With DFT-r2SCAN, we obtain for Zr<sub>9</sub>Ga<sub>2</sub>C<sub>6</sub> (P2/m, no. 10) a bulk modulus of 158 GPa.
Calculations on Ti<sub>2</sub>IrO<sub>6</sub> (Pmma, no. 51) with DFT-r2SCAN yield a bulk modulus of 245 GPa.
With DFT-PBEsol, we obtain for Hf<sub>6</sub>OsTe<sub>2</sub> (P-62m, no. 189) a bulk modulus of 138 GPa.
Calculations on B15C24N13 (P-6) with DFT-r2SCAN yield a bulk modulus of 133 GPa.
Calculations on ErPt<sub>3</sub>Ga<sub>2</sub> (P6<sub>3</sub>/mmc, no. 194) with DFT-r2SCAN yield a bulk modulus of 161 GPa.
Calculations on Zn<sub>3</sub>V<sub>2</sub>O<sub>8</sub> (Cmce, no. 64) with r²SCAN+U yield a bulk modulus of 131 GPa. In experiments on Zn3V2O8 (Cmce), the bulk modulus is 115 GPa (powder, high-pressure XRD to 15 GPa).
Calculations on Na4Mg3CdH12 (P-1) with DFT-r2SCAN yield a bulk modulus of 41 GPa.
With DFT-PBEsol, we obtain for Ba3YIn2O4 (P21/m) a bulk modulus of 51 GPa.